Q: What does DFT-r2SCAN give for AlZr2Ag (P4/mmm) (lattice parameters set to MgZr2Al values)?
A: The density of states within about 0.2 eV of the Fermi energy is 0.932 states/eV per atom and the avg. Fermi velocity v_F is 3.842 10⁵ m/s.

Task: estimate the DFT-PBEsol result for ScGaAl (P-6m2).
Answer: V/N 17.4 A^3/atom

Task: estimate the DFT-HSE06 result for AlCrH6 (R-3).
Answer: mass per unit volume 2.082 g cm⁻³, mean distance to the closest neighbouring atom 1.711 Å, unit-cell edge length a 4.463 Å, cell length c 11.80 Å and mean H-site bond distance (CN = 2) 1.713 Å

Q: What does PBEsol on HSE06 bands + SOC give for MgGeN2 (magnesium germanium nitride) (P3m1) (-3% [0001] uniaxial strain)?
A: The orientation-averaged electron mobility at 300 K is 609.4 cm² V⁻¹ s⁻¹, the μ_e along the stress axis at 300 K is 468.9 cm² V⁻¹ s⁻¹ and the average μ_e perpendicular to the stress direction at T = 300 K is 679.6 cm² V⁻¹ s⁻¹.

Task: estimate the EAM (force field) result for Cu2PtNi (C2/m).
Answer: max. Γ phonon freq. (computed cell) 283.6 cm^-1

Q: What does r²SCAN+SOC give for NbTa5C4 (P4/m)?
A: The V/N is 12.0 A^3/atom.

Q: What does PET-MAD-S 1.6 (machine-learned potential) give for Hg3CdTe4 (P-4m2)?
A: The formation energy is -0.30 eV/atom.

Experiment gives BiVO4 (I41/amd) a highest zone-centre phonon of 858 cm⁻¹ (Raman).
Q: What does DFT-PBEsol give for tetragonal zircon bismuth vanadate (I4_1/amd) (remark: without LO-TO splitting)?
A: The highest optical phonon frequency at Γ is 862 cm^-1.